First-principles data

According to DFT-PBEsol, TaSi2C3 (space group P3m1) has a near-Fermi-level density of states (DOS, window half-width ≈ 0.2 eV) of 0.398 states/eV per atom. According to PBE+D3(BJ), CdPbO2 (space group Pmma) (remark: doubtful) has a near-Fermi-level density of states (DOS, window half-width ≈ 0.2 eV) of 0.059 states/eV per atom. According to DFT (LDA), SrRuO3 (SRO) (space group I4/mcm) (+3% uniaxial strain along [001]) has a near-Fermi-level density of states (DOS, window half-width ≈ 0.2 eV) of 0.693 states/eV per atom, a spin polarisation near the Fermi level of -9.52 % and a maximum local spin moment of 0.759 Bohr magnetons. In experiments on unstrained SrRuO3 (Pnma), the ordered moment is 1.4 μB (for Ru, neutron powder diffraction). At the WC level, CoRhRuTa (space group Pmmm) (at 2.5 GPa) shows a near-Fermi-level density of states (DOS, window half-width ≈ 0.2 eV) of 0.936 states/eV per atom and an average Fermi velocity of 3.744 10⁵ m/s. At the LDA (VWN) level, Cd3Al (space group P-6m2) (on the lattice of In3Al) (remark: doubtful) shows a near-Fermi-level density of states (DOS, window half-width ≈ 0.2 eV) of 0.376 states/eV per atom and an average Fermi velocity of 11.19 10⁵ m/s. At the r2SCAN+rVV10 level, BiPtRhLi (space group F-43m) shows a near-Fermi-level density of states (DOS, window half-width ≈ 0.2 eV) of 0.875 states/eV per atom and an average Fermi velocity of 2.993 10⁵ m/s. At the DFT (r2SCAN) level, MnNd2O4 (space group I4/mmm) (remark: doubtful) shows a near-Fermi-level density of states (DOS, window half-width ≈ 0.2 eV) of 1.491 states/eV per atom and a spin polarisation near the Fermi level of 72.01 %. At the PBE+D3(BJ) level, SbNbP2Cl2 (space group P-6m2) shows a near-Fermi-level density of states (DOS, window half-width ≈ 0.2 eV) of 0.506 states/eV per atom. At the PBE+D3(BJ) level, ZrHf2Se5Te (space group Cm) (+1.5% biaxial strain in the (100) plane) (remark: doubtful) shows a near-Fermi-level density of states (DOS, window half-width ≈ 0.2 eV) of 0.086 states/eV per atom. At the DFT-PBEsol level, NbGaO2Se2 (space group Cmmm) (remark: doubtful) shows a near-Fermi-level density of states (DOS, window half-width ≈ 0.2 eV) of 0.108 states/eV per atom. According to LDA (VWN), Hg3Au (space group P6_3/mmc) (remark: doubtful) has a near-Fermi-level density of states (DOS, window half-width ≈ 0.2 eV) of 0.353 states/eV per atom. At the RPBE level, rock-salt VN (space group Fm-3m) shows a near-Fermi-level density of states (DOS, window half-width ≈ 0.2 eV) of 0.870 states/eV per atom and an average Fermi velocity of 4.184 10⁵ m/s. At the revTPSS level, VZrSi2 (space group Pmc2_1) shows a near-Fermi-level density of states (DOS, window half-width ≈ 0.2 eV) of 0.612 states/eV per atom. According to rev-vdW-DF2, ordered ReS0.5Te1.5 (space group P3m1) has a near-Fermi-level density of states (DOS, window half-width ≈ 0.2 eV) of 1.016 states/eV per atom. According to DFT-PBEsol, WMo3 (space group P4/mmm) has a near-Fermi-level density of states (DOS, window half-width ≈ 0.2 eV) of 0.560 states/eV per atom and an average Fermi velocity of 4.951 10⁵ m/s. At the PBEsol+U level, MgYGa (space group P-62m) (remark: doubtful) shows a near-Fermi-level density of states (DOS, window half-width ≈ 0.2 eV) of 0.203 states/eV per atom.